formula  symmetry  case  theory  cell volume per atom [A^3/atom]  experimental value
tetragonal Sc2PBr3  No. 123  -  MACE-MPA-0 (machine-learned potential)  25.6  -
cubic CdNi2O4  No. 227  spins ferromagnetic  PBEsol  10.7  -
hexagonal ordered Ta0.5Nb0.5Co3  No. 187  +1.2% uniaxial strain along [0001]  r2SCAN  11.8  -
monoclinic ordered Sn0.1Si0.4Ge0.5  No. 8  +2.4% biaxial strain in the (010) plane  GFN1-xTB (tight binding)  24.7  -
triclinic Co2CuPtAl4  No. 1  -0.8% uniaxial strain along [001]  PBEsol  12.7  -
Bi2RuGaO6  P4/mmm  at 8 GPa  PET-OMat-S (machine-learned potential)  11.7  -
hexagonal InAu2Sb  No. 187  -  vdW-DF-cx  22.9  -
beta-AuSe  No. 12  started as C2/m (form 1)  PBE+D4  22.0  volume = 23.02 Å³/atom (diffraction)
fluorite-type PtGa2  Fm-3m  -0.8% biaxial strain in the (001) plane  LDA  16.8  unstrained PtGa2 (Fm-3m): volume = 17.21 Å³/atom (diffraction)
CrSi2-type WAl2  -  -  PBEsol  15.1  -
orthorhombic ordered CdSe0.25Te0.75  No. 25  -  r2SCAN+D3(BJ)  33.0  -
tetragonal HfSnGe2O8  No. 82  -  SevenNet-l3i5 (machine-learned potential)  10.7  -